{"formula": "MgHg₂Se₃", "sg": "No. 8", "xc": "PET-MAD-S 1.6 (machine-learned potential)", "E_f [eV atom⁻¹]": -0.65}
{"formula": "TaIr₅(010) surface", "sg": "No. 65", "case": "film thickness 11.6 Å", "xc": "HSE03", "work function Φ [eV]": 5.01}
{"formula": "BaSrAg₂Zn₂(112̄0) surface", "sg": "No. 164", "case": "film thickness 4.6 Å", "xc": "DFT (PBEsol)", "work function Φ [eV]": 3.20}
{"formula": "MgPt₅Pd₂", "sg": "No. 12", "case": "substitutional In on the Pd site, 1-in-8 replacement", "xc": "SCAN+rVV10", "average DOS within approximately ±0.4 eV of the Fermi level [states/eV per atom]": 0.770}
{"formula": "Mn₂Pt₅Zn(100) surface", "sg": "No. 55", "case": "film thickness 13.6 Å", "xc": "r2SCAN meta-GGA", "work function Φ [eV]": 4.55}
{"formula": "Ti₃B₄", "sg": "No. 12", "xc": "r2SCAN meta-GGA", "a-axis lattice constant [Å]": 4.449, "b-axis length [Å]": 13.72, "lattice constant c [Å]": 3.033}
{"formula": "Cd₃ZnS₄", "sg": "No. 156", "case": "substitutional Ga on the Zn site (site 1 of 2), 1-in-6 replacement", "xc": "HSE06 hybrid DFT", "calculated E_gap (HOMO-LUMO) [eV]": 0.000}
{"formula": "InB₃P₂As₂", "sg": "No. 38", "case": "neutral vacancy on the As sublattice, simulation box of 72 atoms", "xc": "r2SCAN meta-GGA", "average DOS within approximately ±0.4 eV of the Fermi level [states/eV per atom]": 0.121}
{"formula": "Ta2MoIr3", "sg": "Pmc21", "xc": "LAK", "average DOS within approximately ±0.4 eV of the Fermi level [states/eV per atom]": 0.534}
{"formula": "In₂GaAlN₄", "sg": "No. 38", "case": "substitutional O on the N site (next to 2 Ga and 2 In), with 4.17% oxygen", "xc": "DFT (PBEsol)", "calculated largest Eg near the Fermi energy [eV]": 0.572, "calculated E_gap (HOMO-LUMO) [eV]": 0.000}
{"formula": "vanadium trioxide", "sg": "No. 148", "xc": "r2SCAN meta-GGA", "remark": "doubtful: it relaxed to a cell whose proportions differ from the given one's by over 8%", "cell volume per atom [A^3/atom]": 10.5, "experimental value": "V2O3 (R-3c): volume 9.86 Å³/atom (diffraction)"}
{"formula": "SrCaSn6", "sg": "R-3m", "xc": "PET-MAD-S 1.6 (machine-learned potential)", "E_f [eV atom⁻¹]": -0.37}
{"formula": "Ru₂CoCuAl₄(110) surface", "sg": "No. 99", "case": "film thickness 6.3 Å", "xc": "PET-OMat-S (machine-learned potential)", "surface energy [J/m^2]": 1.83}
{"formula": "Ti₂PtCuAl₂", "sg": "No. 187", "xc": "AM05", "average DOS within approximately ±0.4 eV of the Fermi level [states/eV per atom]": 0.845}
{"formula": "SnTe", "sg": "Pnma", "case": "Al substituting for Sn, 1 in 16", "xc": "r²SCAN+rVV10", "a-axis lattice constant [Å]": 12.37, "b-axis length [Å]": 4.384, "lattice constant c [Å]": 4.668, "average distance from the dopant site to its 3 nearest neighbors [Å]": 2.739, "volume change per atom [%]": -1.957}
{"formula": "Sc₆Al₂O", "sg": "No. 225", "xc": "DFT (PBEsol)", "highest phonon frequency at q = 0 for the cell used in the calculation [cm⁻¹]": 456.3, "Hill-averaged Poisson ratio": 0.240, "polycrystalline longitudinal elastic wave velocity vl [km s⁻¹]": 6.781, "transverse elastic wave velocity in the polycrystal [km s⁻¹]": 3.966, "elastic Debye temperature θD [K]": 494.3}